Calculated properties

crystal & symmetry & system & experiment & functional & remark & result \\
\hline
hexagonal PdSn & P6$_{3}$/mmc, no. 194 & on the lattice of AuSn & - & DFT-r2SCAN & - & average nearest-neighbor distance 2.838 Å; average of the 8 shortest interatomic distances from the Pd site 2.858 Å \\
rhombohedral LuCoH$_{6}$ & R$\bar{3}$m, no. 166 & - & - & DFT-r2SCAN & - & lowest Γ-point phonon frequency excluding acoustic modes (imaginary reported as negative) 73.19 cm^-1; mean electronic dielectric constant ε$_{∞}$ 7.337; long-wavelength index of refraction (isotropic average) 2.709; linear birefringence (e-ray index minus o-ray index) 0.136 \\
ScNi2P2 & P-3m1 & - & - & DFT (LDA) & doubtful: the average over energy may be far from the value at the Fermi level itself, and can even change the other way & average DOS within approximately ±0.2 eV of the Fermi level 0.732 states/eV per atom \\
rhombohedral MgTe & R$\bar{3}$m, no. 166 & +2% uniaxial strain along [11-20] & unstrained MgTe (F-43m): band gap = 3.5 eV (quoted in the Experimental column of Table 1) & r2SCAN+rVV10 & - & theoretical lowest direct bandgap 2.658 eV \\
orthorhombic ordered CdS$_{0.6}$Se$_{0.2}$Te$_{0.2}$ & Imm2, no. 44 & - & - & Stillinger-Weber (force field) & - & shear modulus (VRH average) 32.44 GPa; Hill Young's modulus E$_{H}$ 81.34 GPa; Poisson's ratio (Hill) 0.254; isotropic aggregate V$_{P}$ 4.303 km s⁻¹; transverse wave speed c$_{T}$ in a polycrystalline solid 2.472 km s⁻¹; Debye temperature from elastic constants 272.3 K \\
La3Bi6Sb2As & C2/m & - & - & SOGGA11 & doubtful: the cell isn't fully relaxed & average volume per atom 29.1 A^3/atom \\
tetragonal Ti$_{2}$NiAu & P4mm, no. 99 & -1.2% biaxial strain in the (100) plane & - & DFT-PBEsol & - & average volume per atom 14.6 A^3/atom \\
cubic Cs$_{3}$SO$_{4}$F & P$\bar{4}$3m, no. 215 & - & - & PBEsol+D4 & - & bulk modulus B 28 GPa \\
monoclinic ordered FrRbAg$_{2}$Te$_{1.5}$Se$_{0.5}$ & Cm, no. 8 & - & - & PET-MAD-S 1.6+D3(BJ) (machine-learned potential) & - & ΔH$_{f}$ -0.73 eV atom⁻¹ \\
tetragonal ZrAg$_{5}$Ga & P4/mmm, no. 123 & - & - & r2SCAN+SOC & - & average DOS within approximately ±0.2 eV of the Fermi level 0.730 states/eV per atom \\
ScAlO3 & R-3 & - & - & HSE06+BSE & - & lowest direct exciton binding energy 0.946 eV; lowest bright exciton energy 5.509 eV; real part of the complex refractive index at 589 nm with excitonic effects 2.039 \\
trigonal Ti$_{3}$WC$_{2}$As$_{2}$ & P3m1, no. 156 & - & - & PBEsol+SOC & doubtful: it includes the strain energy of another functional's geometry & ΔH$_{f}$ -0.79 eV atom⁻¹ \\
NbRuO4 & Cmmm & - & - & DFT-r2SCAN & doubtful: the cells may be in different spin or electronic states, so their differences needn't come from the stated change & ΔH$_{f}$ -2.02 eV atom⁻¹ \\
rhombohedral PbSnTe$_{2}$ & R3m, no. 160 & - & - & DFT-HSE06 & - & average volume per atom 35.0 A^3/atom \\
cubic CdO & Fm$\bar{3}$m, no. 225 & -0.75% biaxial strain in the (110) plane & - & rev-vdW-DF2 & - & lowest Γ-point phonon frequency excluding acoustic modes (imaginary reported as negative) 254.4 cm^-1 \\
tetragonal Ta$_{5}$Rh & P4/mmm, no. 123 & +2% biaxial strain in the (001) plane & - & SCAN+rVV10 & - & average volume per atom 17.1 A^3/atom \\
orthorhombic HfGa$_{5}$ & Cmmm, no. 65 & - & - & DFT (LDA) & doubtful: it includes the strain energy of another functional's geometry & ΔH$_{f}$ -0.20 eV atom⁻¹ \\
chalcopyrite AgAlSe$_{2}$ & - & +1% uniaxial strain along [001] & unstrained AgAlSe2 (I-42d): volume = 23.83 Å³/atom (diffraction) & PET-OMat-S (machine-learned potential) & - & average volume per atom 25.3 A^3/atom \\
triclinic ordered Zn$_{0.2}$Cd$_{0.8}$S$_{0.6}$Te$_{0.4}$ & P1, no. 1 & - & - & DFT-PBEsol & doubtful & mean electronic dielectric constant ε$_{∞}$ 7.697; long-wavelength index of refraction (isotropic average) 2.774 \\
cubic FeRhCoSi & F$\bar{4}$3m, no. 216 & - & - & HSE12s & - & theoretical electronic band gap 0.00 eV \\
monoclinic TiZrSnS$_{6}$ & Cm, no. 8 & +1.6% biaxial strain in the (001) plane & - & rVV10 & - & lowest Γ-point phonon frequency excluding acoustic modes (imaginary reported as negative) -78.13 cm^-1 \\
cubic Mn$_{2}$FeGa & F$\bar{4}$3m, no. 216 & -2% biaxial strain in the (001) plane & unstrained Mn2FeGa (tetragonal Heusler (D0_22-type), I4/mmm): saturation moment per atom = 0.1775 μB (5 K, magnetometry) & HSE12 & - & magnetization M 2.91 μB per atom \\
delafossite AgInO$_{2}$ & - & -1.6% biaxial strain in the (11-20) plane & - & DFT-PBEsol & - & strain energy per atom 6.430 meV/atom; average in-plane stress (tensile positive) -4.231 GPa \\
B1 BaO & - & - & smallest direct gap = 3.98 eV (NaCl type, single crystal, 2 K, direct gap at X point) & evGW0@PBEsol & - & theoretical lowest direct bandgap 3.544 eV \\
BaPt2Li4 & I4/mmm & - & - & DFT-r2SCAN & - & ΔH$_{f}$ -0.37 eV atom⁻¹ \\
HgGaAlSeTe3 & P1 & - & - & HSEsol & without LO-TO splitting & highest-frequency Γ mode without LO–TO splitting 354 cm^-1 \\
hexagonal TiPtAl & P6$_{3}$/mmc, no. 194 & +1.2% uniaxial strain along [11-20] & - & DFT-r2SCAN & - & average volume per atom 15.3 A^3/atom \\
α-PbO & P4/nmm, no. 129 & -1.5% biaxial strain in the (110) plane & - & DFT (LDA) & without LO-TO splitting & highest-frequency Γ mode without LO–TO splitting 446 cm^-1 \\
tetragonal SbTe & I4/mmm, no. 139 & - & - & DFT-PBEsol & - & lowest Γ-point phonon frequency excluding acoustic modes (imaginary reported as negative) 57.44 cm^-1 \\
rhombohedral YZnPO & R$\bar{3}$m, no. 166 & +6.75% shear strain between [1-100] and [11-20] & - & r2SCAN+rVV10 & - & strain energy per atom 14.82 meV/atom; tangential stress 4.306 GPa \\
hexagonal HfPtAl & P6$_{3}$/mmc, no. 194 & - & - & DFT-PBEsol & - & C$_{33}$ 187.8 GPa; C$_{44}$ 44.70 GPa; Poisson's ratio (Hill) 0.342; isotropic aggregate V$_{P}$ 4.312 km s⁻¹; transverse wave speed c$_{T}$ in a polycrystalline solid 2.113 km s⁻¹; Debye temperature from elastic constants 276.7 K \\
rhombohedral HfZrMoN$_{2}$ & R3m, no. 160 & - & - & MS0 & - & average volume per atom 12.9 A^3/atom \\